First-principles data

With hybrid DFT (HSE06), we obtain for an atomically thin sheet of Ge2S5Sc2 (P-3m1) (thickness 1 layer) an electron affinity χ of 4.8 eV.
Calculations on the (010) surface plane of ordered CuIn0.5Al0.5O2 (C2/m) (6.1-Å-thick slab) with DFT (PBEsol) yield an electron affinity χ of 4.3 eV.
With PBE+D3(BJ), we obtain for the (11-20) surface plane of ordered InP0.5As0.5 (R3m) (10.6-Å-thick slab) an electron affinity χ of 3.9 eV.
Calculations on an atomically thin sheet of ordered Hf0.5Zr0.5Se1.25S0.75 with HSE06@PBE yield an electron affinity χ of 4.7 eV.
With DFT (PBE), we obtain for an atomically thin sheet of MgO6Sn5 (remark: doubtful) an electron affinity χ of 2.7 eV.
With DFT (PBE), we obtain for a sheet of GaTe (R3m) (4 layers) (remark: doubtful) an electron affinity χ of 4.2 eV.
Calculations on the (100) surface of GaAl4P5 (I-4) (13.0 Å film) with MS2 yield an electron affinity χ of 4.7 eV.
Calculations on the (100) surface plane of wurtzite-derived N2SiZn (10.5-Å-thick slab) with DFT (PBEsol) yield an electron affinity χ of 3.6 eV.
Calculations on an atomically thin sheet of ordered W0.5Mo0.5S2 (at an in-plane biaxial strain of +2%) with PBEsol+U yield an electron affinity χ of 4.4 eV.
With DFT (PBE), we obtain for the (001) surface plane of rocksalt OZn (Fm-3m) (17.1-Å-thick slab) an electron affinity χ of 4.2 eV. When OZn (phase not stated) is measured, the electron affinity is 4.1 eV (from conduction band level).
With DFT (LDA), we obtain for the (11-20) surface plane of AgBiS2 (R-3m) (8.1-Å-thick slab) an electron affinity χ of 4.2 eV.
Calculations on a sheet of Sb2Se3 (Pnma) (1 layer) with r2SCAN+rVV10 yield an electron affinity χ of 4.3 eV. When Sb2Se3 (Pnma) is measured, the electron affinity is 4.15 eV.
Calculations on a neutral Ga vacancy (next to 1 Ga and 3 Se) in a sheet of Ga2SeS (36-atom cell) with HSE06+D3(BJ) (remark: doubtful) yield an electron affinity χ of 5.6 eV.
Calculations on a sheet of SnPbO2 (P4/nmm) (4 layers) with DFT (r2SCAN) yield an electron affinity χ of 3.9 eV.
Calculations on the (11-20) surface plane of ordered In0.5Al0.5Sb (R3m) (11.2-Å-thick slab) with DFT (LDA) yield an electron affinity χ of 4.4 eV.
Calculations on the (11-20) surface plane of AlAsBSb (R3m) (7.7-Å-thick slab) with DFT (PBEsol) yield an electron affinity χ of 4.4 eV.
With PW91, we obtain for the (001) surface plane of galena (PbS) (14.8-Å-thick slab) an electron affinity χ of 3.5 eV. Experiment gives PbS (Fm-3m) an electron affinity of 4.6 eV (300 K).
Calculations on the (111) surface plane of cubic Mg2Sn (3.9-Å-thick slab) with DFT (PBEsol) yield an electron affinity χ of 3.3 eV.
Calculations on an atomically thin sheet of tungstenite (S2W) (P63/mmc) (5 monolayers) with rev-vdW-DF2 yield an electron affinity χ of 4.3 eV. In the lab, S2W (R3m) shows an electron affinity of 3.62 eV (film, 1 layer, inverse photoemission with UPS).
Calculations on an atomically thin sheet of PtS4Se2Zr2 with DFT (r2SCAN) yield an electron affinity χ of 5.0 eV.
With DFT (PBE), we obtain for the (110) surface plane of InN5Sc2Y2 (I4mm) (9.4-Å-thick slab) an electron affinity χ of 2.3 eV.
With DFT (LDA), we obtain for the (10-10) surface plane of C2SiTi (P63mc) (13.8-Å-thick slab) an electron affinity χ of 3.3 eV.
Calculations on the (11-20) surface plane of ordered Ga0.4In0.6As (R3m) (6.3-Å-thick slab) with DFT (PBEsol) yield an electron affinity χ of 4.6 eV.
Calculations on the (110) surface plane of thortveitite-type As2Mg2O7 (15.5-Å-thick slab) with DFT (PBE) yield an electron affinity χ of 4.5 eV.
With PBE+D3, we obtain for the (11-20) surface plane of CuPt-ordered In0.5Ga0.5Sb (9.1-Å-thick slab) an electron affinity χ of 4.0 eV.
Calculations on the (010) surface of HfZrSe4 (P21/m) (5.9 Å film) with DFT (r2SCAN) yield an electron affinity χ of 4.4 eV.
Calculations on the (010) surface plane of ordered MgS0.5Te0.5 (Cm) (10.8-Å-thick slab) with PW91 yield an electron affinity χ of 3.5 eV.
With DFT (PBE), we obtain for the (11-20) surface plane of As2GeZn (R3m) (8.0-Å-thick slab) an electron affinity χ of 4.6 eV. When As2GeZn (chalcopyrite, I-42d) is measured, the electron affinity is 4.2 eV.
With DFT (r2SCAN), we obtain for the (001) surface of rock-salt PbSe (Fm-3m) (15.3 Å film) an electron affinity χ of 3.6 eV. When PbSe (Fm-3m) is measured, the electron affinity is 4.2 eV.
Calculations on the (100) surface plane of ordered AlP0.6As0.4 (Imm2) (3.9-Å-thick slab) with DFT (PBEsol) yield an electron affinity χ of 3.8 eV.
With DFT (PBE), we obtain for the (110) surface of SiGeO4 (I41md) (4.3 Å film) an electron affinity χ of 5.7 eV.
Calculations on the (100) surface of LiBeAs (P4/nmm) (9.4 Å film) with DFT (PBE) yield an electron affinity χ of 3.2 eV.